Computed values

Task: estimate the r2SCAN+rVV10 result for Ni2Co7 in Immm, orthorhombic (remark: doubtful: it includes the strain energy of another functional's geometry).
Answer: ΔHf -0.01 eV per atom

Task: estimate the r²SCAN result for MoFeGa in I4mm, tetragonal (remark: doubtful).
Answer: theoretical band gap Eg 0.00 eV

Q: What does optB88-vdW give for CrB2 (chromium diboride) in R-3m, rhombohedral (+2.4% biaxial strain parallel to (10-10), zero out-of-plane strain)?
A: The average DOS within approximately ±0.2 eV of the Fermi level is 0.450 states/eV per atom.

Q: What does HSE06 give for LaAsO4 (lanthanum orthoarsenate) in I41/amd, tetragonal?
A: The V/N is 15.0 Å3/atom.

Task: estimate the OFR2 result for RbTiBr3 in P63/mmc, hexagonal (ε_biax = -2.4% in the (11-20) plane).
Answer: average DOS within approximately ±0.2 eV of the Fermi level 0.435 states/eV per atom

Task: estimate the r2SCAN+D3(BJ) result for C3H9ClSi in P21/m, monoclinic.
Answer: V/N 10.8 Å3/atom
As measured, C3H9ClSi (P21/m) has a volume of 11.72 Å³/atom (157 K, diffraction).

Q: What does PBEsol give for Mg2Cd5Te7 in R3m, rhombohedral (+2.25% biaxial strain parallel to (0001), zero out-of-plane strain)?
A: The electron effective mass m* is 0.08 m_e.

Task: estimate the MS-PBEl result for LaGeBi2 in P4/mmm, tetragonal.
Answer: V/N 27.8 Å3/atom

Q: What does HSE06 give for Ni2Fe2Co2Pd in Cm (R3m order with 0% unlike pairs) (remark: doubtful: it includes the strain energy of another functional's geometry)?
A: The configurational energy relative to the ordered Pm structure containing 46% unlike pairs is 61.41 meV per atom.

Q: What does PBEsol give for rhombohedral BiAlO3 in R3c?
A: The ΔHf is -2.21 eV per atom.

Task: estimate the r²SCAN result for Lu3ScSb4 in Pm-3m (-1.5% uniaxial strain along [111]).
Answer: lattice parameter a 6.025 Å, crystal density 8.027 g/cc, mean nearest-neighbour (NN) spacing 3.012 Å, shortest Sc nearest-neighbour distance 3.012 Å, longest Sc–X distance (X = first-shell neighbor) 3.012 Å and ⟨ε⊥⟩ 0.569 %

Task: estimate the PET-OMat-S (machine-learned potential) result for V3Ir2 in P4/mmm.
Answer: elastic modulus C44 116.1 GPa, νH 0.318, polycrystalline longitudinal elastic wave velocity vl 5.429 km/s, polycrystalline transverse sound velocity 2.802 km/s and Debye temperature from elastic wave velocities 389.4 K

Task: estimate the PBEsol result for Nb2PtAl3 in R-3m.
Answer: V/N 15.4 Å3/atom

Task: estimate the WC result for Co3Ni in P-6m2 (at 4 GPa).
Answer: magnetization M 1.35 μB per atom

Task: estimate the PBEsol result for FePt (iron platinum) in R-3m, rhombohedral.
Answer: ΔHf -0.09 eV per atom
Experimentally, FePt (P4/mmm) has a formation enthalpy of -45.9 kJ/mol (give or take 0.02).

Task: estimate the PET-OMat-S (machine-learned potential) result for Cs2RbTl3I6 in C2/m, monoclinic.
Answer: V/N 51.3 Å3/atom

Q: What does PBEsol give for rhombohedral perovskite lanthanum aluminium oxide?
A: The threshold energy for strong absorption (10 per micrometer) is 4.865 eV, the optical reflectivity at a wavelength of 589 nm is 14.88 %, the index of refraction n for 589 nm light is 2.256, the extinction coefficient κ (λ = 589 nm) is 0.000, the index of refraction n for 193 nm light is 2.431 and the extinction coefficient κ (λ = 193 nm) is 0.662.
In the lab, it shows a refractive index of 2 (at 1240 nm, spectroscopic ellipsometry).

Task: estimate the r2SCANh result for AgCd2GaSe4 in Cm, monoclinic.
Answer: theoretical band gap Eg 0.63 eV
Experiment gives AgCd2GaSe4 (phase not stated) a band gap of 1.74 eV (77 K, approximate value).

Q: What does rev-vdW-DF2 give for TaSe2 in R-3m (+1.6% uniaxial strain along [1-100])?
A: The V/N is 22.5 Å3/atom.
In experiments on unstrained TaSe2 (P63/mmc), the volume is 21.75 Å³/atom (diffraction).

Q: What does r2SCAN+D3(BJ) give for C6H18AlCl3N2 in Pnma, orthorhombic (uniaxial strain ε = +2% along [100])?
A: The strain energy is 0.075 meV per atom and the uniaxial normal stress (compression negative) is 0.093 GPa.

Q: What does OFR2 give for Zr2CrWTa4C8 in P-1, triclinic (ε_biax = +3% in the (001) plane)?
A: The average DOS within approximately ±0.4 eV of the Fermi level is 0.350 states/eV per atom, the spin polarization near the Fermi level is 2.29 % and the largest local spin magnetic moment μ_spin is 2.459 μ_B.

Q: What does LDA give for AmSb (americium monoantimonide) in R-3m, rhombohedral?
A: The average DOS within approximately ±0.4 eV of the Fermi level is 2.317 states/eV per atom and the largest local spin magnetic moment μ_spin is 6.139 μ_B.

Q: What does PBEsol give for a sheet of BiSb3SeTe5?
A: The electron effective mass m* is 0.09 m_e.

Task: estimate the PET-OMat-S (machine-learned potential) result for Cu2CoGeTe4 in I-42m (remark: not the ground state).
Answer: ΔHf -0.04 eV per atom

Q: What does r²SCAN give for V5CoSi2 in P-4m2, tetragonal?
A: The ΔHf is -0.50 eV per atom.

Q: What does TM give for Sc2Zr6SO in Fm-3m?
A: The average DOS within approximately ±0.2 eV of the Fermi level is 0.575 states/eV per atom.

Task: estimate the HSE03 result for RuPtP in F-43m, cubic.
Answer: average DOS within approximately ±0.2 eV of the Fermi level 0.275 states/eV per atom and mean Fermi speed 10.38 10⁵ m/s

Q: What does r²SCAN give for HfZr2Ni4Ge4 in Immm, orthorhombic?
A: The theoretical band gap Eg is 0.00 eV.

Task: estimate the PBEsol+SOC result for Mn6Ge2P in P-62m (spins ferromagnetic).
Answer: magnetization M 1.03 μB per atom

Q: What does HSE06 give for MgBi2O4 in C2/m, monoclinic?
A: The theoretical band gap Eg is 2.82 eV.

Q: What does r²SCAN give for PtSeO4 in Cmcm, orthorhombic (at p = 2.5 GPa)?
A: The electron effective mass m* is 0.50 m_e.

Task: estimate the r²SCAN result for KNaMnCl6 in C2, monoclinic (parallel spins).
Answer: V/N 28.2 Å3/atom